First-principles data

At the PBEsol level, the KSbS2(001) surface [C2/c] (8.8 Å thick) shows a calculated band gap of 1.2 eV. As measured, bulk KSbS2 (C2/c) has a band gap of 1.67 eV (polycrystal, 300 K, database entry flagged as not calculated).
According to TPSS, a neutral missing Al atom (v_Al) (site 4 of 5) in GaAl5N6 [Cm] (36-atom cell, chemical potentials of the pure elements) (remark: doubtful: it includes the strain energy of another functional's geometry) has a formation enthalpy of 9.0 eV.
According to PBEsol, the ZrSiC2(11-20) surface [P6_3mc] (6.7 Å thick) has a CBM depth below vacuum of 2.8 eV.
At the HSE03 level, HfZrCl8 [P2] (remark: doubtful: it includes the strain energy of another functional's geometry) shows an energy of mixing ΔE_mix (reference states: HfCl4 and ZrCl4, both in space group P2/c) of -0.126 meV/atom.
According to r2SCAN, a neutral Hf vacancy in Hf2Ti5N7 [P-1] (28-atom cell) has a density of states N(E) averaged over approximately E_F ± 0.4 eV of 0.347 states/eV per atom.
At the LDA level, a 2D slab of bismuth telluride [R-3m] (N = 3 layers) shows a direction-averaged hole mass m_h (harmonic mean) of 0.519 mₑ.
According to PBE+D3(BJ), HfSeTe [P3m1] has a volume of 27 Å³ per atom.
According to PET-OMat-S (machine-learned potential), a neutral N vacancy (next to 2 Ti and 4 Zr) in ZrTi2N3 [I4/mmm] (30-atom cell, from the pure elements) has a formation enthalpy of 3.1 eV.
According to vdW-DF-cx, rhodium aluminide [R-3m] (remark: doubtful) has a density of states N(E) averaged over approximately E_F ± 0.4 eV of 0.298 states/eV per atom.
At the PBEsol level, the (010) surface of SnGeS2 [Cm] (3.9 Å film) shows a calculated band gap of 1.2 eV.
According to PBE, the beta-silicon nitride(0001) surface [P6_3/m] (4.4 Å thick) has a CBM depth below vacuum of 4.6 eV. Experiment gives Si3N4 (amorphous) an electron affinity of 2.1 eV.
According to PBE, the β-potassium bismuth sulfide(11-20) surface (6.2 Å thick) has an ionization potential of 4.3 eV.
At the LDA level, the ScSn3(0001) surface [P6_3/mmc] (11.3 Å thick) shows a WF of 4.2 eV.
At the r2SCAN level, In2B3AlAs6 [Cm] (remark: doubtful: it includes the strain energy of another functional's geometry) shows a ΔH_f of 0.0 eV atom⁻¹.
According to PBEsol, a 2D slab of HfSnS2Te2 [Pm] (N = 2 layers) has a density of states N(E) averaged over approximately E_F ± 0.2 eV of 0.246 states/eV per atom.
At the PBEsol level, the Al4P3As(010) surface [Cm] (9.8 Å thick) shows a γ_surf of 0.9 J m-2.
At the RPBE level, the (10-10) surface of alpha-Zr [P63/mmc] (16.5 Å film) shows a WF of 3.7 eV. Measurements on Zr (α, P63/mmc) find a work function of 4.05 eV.
According to PBE, the platinum dialuminide(100) surface [I4/mcm] (6.1 Å thick) has a γ_surf of 1.4 J m-2.
According to PBE, ZrN [P63/mmc] (remark: doubtful) has an average band velocity magnitude at E_F of 4.874 10⁵ m/s.
According to PBE, LiAgS [I4/mmm] has a bulk modulus K of 31 GPa.
According to r2SCAN+rVV10, a sheet of TaSnSe4 [P2/m] (2 layers) has a WF of 5.5 eV.
At the PET-OMat-S (machine-learned potential) level, the (100) surface of tetragonal ZrOS [P4/nmm] (9.0 Å film) shows a γ_surf of 0.8 J m-2.
At the r2SCAN+rVV10 level, a neutral Se interstitial (Se_i) in ZrSSe [P6_3mc] (24-atom cell, chemical potentials of the pure elements) (remark: doubtful: it includes the strain energy of another functional's geometry) shows a formation enthalpy of 1.0 eV.
At the r2SCAN level, the monoclinic Bi2Pd(001) surface (11.2 Å thick) (remark: doubtful: it includes the strain energy of another functional's geometry) shows a γ_surf of 0.4 J m-2.